Simulation summary

PET-OMat-S (machine-learned potential) gives In3GaBSb5 in R3m a volume of 31 Å³ per atom.
HSE06 predicts that SrHOF in P63mc (+1.5% [1-100]/[11-20] shear strain) (remark: doubtful) has a hole mass (harmonic mean over directions) of 7.822 m_e.
r²SCAN predicts that BaBiF6 in R-3m (external pressure of 8 GPa) has a lattice constant a of 7.352 Å, a lattice constant c of 7.484 Å, a density of 6.545 g/cm³, a mean distance to the nearest neighbour of 2.184 Å, a shortest distance from Ba to its first shell of neighbours of 2.665 Å and a longest distance from Ba to its first shell of neighbours of 2.826 Å.
MACE-MPA-0 (machine-learned potential) predicts that Pd2PtSn4 in C2/m (remark: without LO-TO splitting) has a highest zone-center phonon of 174 cm⁻¹.
r2SCAN+rVV10 predicts that C6H14Cl4CoAs2 in P21/c has a formation energy of -0.3 eV per atom.
rVV10 predicts that HfSnPt2S8 in P2/m (constrained to the TiSnPt2S8 lattice) has a bulk modulus of 57 GPa.
PBEsol+D3(BJ) predicts that ordered Cd0.2Mg0.8S0.4Se0.6 in I-4m2 has a calculated smallest direct gap of 2.157 eV.
GFN1-xTB (tight binding) predicts that In4BP5 in I-4m2 has a shear modulus (Hill average) of 22.48 GPa, a Young's modulus (Hill average) of 61.52 GPa, an elastic constant C11 of 109.7 GPa, an elastic constant C12 of 50.74 GPa, an elastic constant C13 of 66.98 GPa and an elastic constant C33 of 117.7 GPa.
r²SCAN gives CoIn2 in Fddd (external pressure of 7.5 GPa) a volume of 17 Å³ per atom. When CoIn2 (Fddd) at ambient pressure is measured, the volume is 18.46 Å³/atom (diffraction).
PET-OMat-S (machine-learned potential) predicts that NaHg in Pmma (at 4 GPa, starting from the Cmcm structure) has a volume of 22 Å³ per atom. In the lab, NaHg (Cmcm) at ambient pressure shows a volume of 25.26 Å³/atom (diffraction).
MS-B86bl predicts that CeFe2Zn3 in P6/mmm (remark: doubtful: it includes the strain energy of another functional's geometry) has a formation energy of -0.1 eV per atom.
SevenNet-l3i5 (machine-learned potential) predicts that ThSeF2 in Pmmn (on the lattice of ThSF2) has a shear modulus (Hill average) of 43.13 GPa, a Young's modulus (Hill average) of 117.4 GPa, a Poisson's ratio (Hill average) of 0.361, a longitudinal speed of sound in a polycrystal of 4.739 km/s, a transverse speed of sound in a polycrystal of 2.211 km/s and an elastic Debye temperature of 291.6 K.
PBEsol predicts that Sc3AsS in P21/m has a formation energy of -1.4 eV per atom.
HSE06 predicts that Cd3Zn2Te4Se in Cm (at 1.5 GPa) has a calculated smallest direct gap of 1.617 eV and a hole mass (harmonic mean over directions) of 0.249 m_e.
SevenNet-0 (machine-learned potential) gives CrAg5 in C2/m a volume of 18 Å³ per atom.
HSE06 gives Hf2Cu2AlSiAs2 in P-4m2 a calculated band gap of 0.0 eV.
MACE-MPA-0+D3(BJ) (machine-learned potential) gives ordered Mg0.5Zn0.5O in R-3m a formation energy of -2.2 eV per atom.
M06-SX predicts that CaTiH6 in R-3m has a calculated band gap of 1.6 eV.
r²SCAN gives Mn2Pd4InP in R-3m a volume of 15 Å³ per atom.
r²SCAN predicts that MnCo3 in P63/mmc has a volume of 12 Å³ per atom.
r²SCAN gives ZnMoF6 in P4/mmm (ordered P4/mmm structure with 33% unlike-atom pairs) a magnetic moment of 0.3 μB per atom.
OFR2 predicts that PtCu3 in Pmm2 has a reflectance at 589 nm of 62.34 %, a refractive index at 589 nm of 2.523, an extinction coefficient at 589 nm of 3.793, a refractive index at 193 nm of 1.342 and an extinction coefficient at 193 nm of 1.665.
mBEEF gives CrAs3Se6S2 in C2/m a magnetic moment of 0.2 μB per atom.
PBEsol gives ZrMoSi2C4 in P3m1 a formation energy of 0.2 eV per atom.
PBEsol+U+SOC predicts that MgLaCu2 in Fm-3m has a density of states within about 0.2 eV of the Fermi level of 0.809 states/eV per atom.
PBEsol gives HfCuSiAs in P4/nmm a volume of 15 Å³ per atom.
SevenNet-l3i5 (machine-learned potential) predicts that Y4PtNi3 in I4/mmm has a shear modulus (Hill average) of 18.89 GPa, a Young's modulus (Hill average) of 52.77 GPa, an elastic constant C11 of 111.0 GPa, an elastic constant C12 of 79.33 GPa, an elastic constant C13 of 64.31 GPa and an elastic constant C33 of 127.2 GPa.
BEEF-vdW predicts that ordered Ba0.5Sr0.5TiO3 in R3m has an electron effective mass of 1.38 electron masses.
mBJ predicts that K2BaMnV2O8 in P-3m1 ((11-20) plane strained biaxially by +2%, remaining dimensions unchanged) has a magnetic moment of 0.4 μB per atom.
HSE06 predicts that antifluorite K2ReCl6 in Fm-3m (+1.5% uniaxial strain along [001]) (remark: not the ground state) has a density of 3.157 g/cm³, a mean distance to the nearest neighbour of 2.614 Å, a shortest distance from K to its first shell of neighbours of 3.521 Å, a longest distance from K to its first shell of neighbours of 3.554 Å and a mean transverse strain of -0.432 %. Experimentally, unstrained K2ReCl6 (Fm-3m) has a density of 3.34 g/cm³.
PBEsol gives MoNbC2 in P-6m2 (at 5 GPa) a volume of 10 Å³ per atom.
SG4 predicts that Sc4PtNi2Al in R-3m (biaxially strained by -0.5% in the (0001) plane) has a density of states within about 0.2 eV of the Fermi level of 0.689 states/eV per atom, an energy relative to the unstrained cell of 0.536 meV/atom and a mean in-plane stress, positive in tension of -1.002 GPa.